How well do first-principles methods describe AgLuO2 (R-3m)?

### Lattice constant c
| source | value | notes |
|---|---|---|
| PBE | 16.97 Å | calculated |
| measured | 18.588 Å | powder XRD |

### Lattice constant a
| source | value | notes |
|---|---|---|
| PBE | 3.41 Å | calculated |
| measured | 3.409 Å | powder XRD |